Simulation summary

Task: estimate the PBE result for InGa₂AlSb₄ (Cm, #8).
Answer: volume 31.6 A^3/atom

Q: What does EAM (force field) give for TiW (P2₁/m, #11)?
A: The volume is 16.9 A^3/atom.

Task: estimate the MACE-MPA-0 (machine-learned potential) result for WC-type tantalum(IV) carbide.
Answer: volume 11.6 A^3/atom
Experiment gives TaC (Fm-3m) a volume of 11.04 Å³/atom (diffraction).

Task: estimate the SevenNet-0 (machine-learned potential) result for MgCd₄HgS₆ (Cm, #8).
Answer: volume 25.9 A^3/atom

Q: What does PET-OMAD-S (machine-learned potential) give for HfTiO₄ (hafnium titanate) (P4/nbm, #125)?
A: The volume is 10.2 A^3/atom.

Q: What does PBEsol give for La₂Ni₃PdZn₃Ge₃ (P3m1, #156)?
A: The volume is 16.5 A^3/atom.

Q: What does PBEsol give for Pb₄Te₃Se (Pm3̄m, #221)?
A: The volume is 32.2 A^3/atom.

Q: What does MACE-MPA-0 (machine-learned potential) give for SnSi₄C₅ (I4̄m2, #119)?
A: The volume is 11.6 A^3/atom.